Simulation summary

According to revPBE, a slab cut parallel to the (001) plane of TiC (~11 Å thick, outermost Ti replaced by Nb) has a DOS within ~0.2 eV of EF of 0.227 states/eV per atom. When SrSe (Fm-3m) is measured, the electronic permittivity is 4.9 (rock-salt) and the refractive index is 2.22 (at 589 nm). According to PBE, rock salt SrSe [Fm-3m] has an ε∞ (isotropic average) of 5.186, an isotropically averaged refractive index n(λ → ∞) of 2.277 and a ne − no of 0.000. According to PBE, a neutral vacancy on the Te sublattice (next to 2 Mg and 2 Zn) in MgCdZn2Te4 [P-4m2] (32-atom host supercell, chemical potentials taken from the elemental phases) has a formation enthalpy of 3.1 eV. As measured, AuSe (C2/m) has a volume of 23.02 Å³/atom (diffraction). At the PET-OMAD-S (machine-learned potential) level, β-AuSe [C2/m] shows a cell volume per atom of 22 Å³ per atom. According to PBEsol, AlGaI6O18 [P3] has a static dielectric constant κ of 10. According to PBEsol, a sheet of NbSTe [R3m] (1 layer) has a DOS within ~0.2 eV of EF of 1.125 states/eV per atom. According to PBEsol, Cl substituting for O (site 1 of 2) in CaPbMo2O8 [I-4] (12.5% Cl-doped) has a M_tot per cell of 1 μ_B and a largest atomic spin magnetic moment of 0.365 μ_B. At the PBE level, the (10-10) face of 6H-ZnS [P63mc] (film thickness 4.4 Å) shows an average nearest-neighbor distance of 2.199 Å, a film thickness measured between the outermost atomic centers of 3.959 Å and a separation of the closest pair of atoms of 2.085 Å. According to PBE, the neutral F interstitial in InGaAlSb3 [P3m1] (24-atom supercell) has a calculated occupied-unoccupied gap of 0.000 eV. According to r2SCAN, the (0001) face of quartz-type GeO2 (film thickness 7.5 Å) (remark: doubtful: it includes the strain energy of another functional's geometry) has a surface energy of 1.1 J/m2. At the PBE level, Co substituting for Fe in BaFe2Al9 [P6/mmm] (sublattice concentration 1/4) shows a lattice parameter a of 7.984 Å, a lattice constant c of 3.945 Å, an average distance from the impurity site to the 9 nearest atoms of 2.474 Å and a volumetric strain based on volume per atom of -0.306 %. At the r2SCAN level, the (1 1 1) face of diamond (C) (H-passivated thin film, t = 4.1 Å) (remark: doubtful: it includes the strain energy of another functional's geometry) shows a surface energy referenced to the bulk and molecular H2 of -0.935 J/m2. According to rev-vdW-DF2, a neutral vacancy on the W sublattice (next to 3 Se and 3 Te) in W2Mo2SeTe7 [P3m1] (36-atom host supercell, chemical potentials taken from the elemental phases) has a formation enthalpy of 3.0 eV. According to PET-OMat-S (machine-learned potential), the (10-10) face of 1T-NiTe2 [P-3m1] (film thickness 16.6 Å) has a surface energy of 0.4 J/m2. At the LAK level, CaGaGeH [P3m1] shows a calculated min. direct gap of 1.464 eV. According to PBEsol+D3(BJ), a sheet of InGaSe2 [R3m] (2 layers) (remark: doubtful) has an ionisation energy of 5.8 eV.